{"compound": "FeAlGa", "space_group": "Fdd2", "method": "HSE06", "energy of formation [eV per atom]": 0.19}
{"compound": "Zr6Ta3Ir2Rh", "space_group": "Cmmm", "system": "+1.5% (100) biaxial strain", "method": "PBEsol", "longest distance from Ta to its first shell of neighbours [Å]": 3.461, "strain normal to the (100) plane [%]": -1.476}
{"compound": "Ag4Pd4Ge", "space_group": "I4/mmm", "method": "GAM", "energy of formation [eV per atom]": -0.13}
{"compound": "zinc metatitanate (ZnTiO3)", "space_group": "P-1", "system": "-1% (001) biaxial strain", "method": "PBEsol+DMFT", "theoretical band gap [eV]": 4.12, "measured": "unstrained ZnTiO3 (R-3): band gap = 3.1 eV"}
{"compound": "YAgS2", "space_group": "Pmm2", "method": "r2SCAN", "energy of formation [eV per atom]": -1.48}
{"compound": "CsLaSSe", "space_group": "R3m", "method": "EV93", "mean electron mass [electron masses]": 0.72}
{"compound": "AgCuZn2", "space_group": "I4/mmm", "method": "HISS", "theoretical band gap [eV]": 0.00}
{"compound": "VFe3", "space_group": "Pm-3m", "system": "+0.5% uniaxial strain along [111]", "method": "CHGNet 0.3.0 (machine-learned potential)", "volume [Å³ per atom]": 11.1}
{"compound": "Ir2AgZn3", "space_group": "Cmmm", "method": "PET-OMAD-S (machine-learned potential)", "energy of formation [eV per atom]": -0.16}
{"compound": "BaCdAu2Zn", "space_group": "F222", "method": "HSE06", "energy of formation [eV per atom]": -0.48}
{"compound": "indium phosphate (InPO4)", "space_group": "Cmmm", "method": "r2SCAN", "volume [Å³ per atom]": 10.0, "measured": "InPO4 (Cmcm): volume = 11.75 Å³/atom (diffraction)"}
{"compound": "LaRh3Al2", "space_group": "P6/mmm", "system": "same cell size and shape as LaAg3Al2", "method": "PBEsol+DMFT", "largest lasting moment of a d shell in the paramagnet [μB]": 0.074, "largest instantaneous moment of a d shell [μB]": 1.205, "mass enhancement of the quasiparticles": 1.132}
{"compound": "YAgTe2", "space_group": "P-3m1", "method": "RPA@r2SCAN", "energy of formation [eV per atom]": -1.07}
{"compound": "IrAgIn2", "space_group": "Pmmm", "method": "SOGGA", "density of states within about 0.2 eV of the Fermi level [states/eV per atom]": 0.340, "mean Fermi velocity [10⁵ m/s]": 7.684}
{"compound": "W2Al3", "space_group": "P4/m", "method": "r2SCAN", "theoretical band gap [eV]": 0.00}
{"compound": "zircon-type ScVO4", "space_group": "I41/amd", "method": "r2SCAN", "bulk modulus [GPa]": 164, "measured": "bulk modulus = 178 GPa (zircon, 300 K, high-pressure powder XRD)"}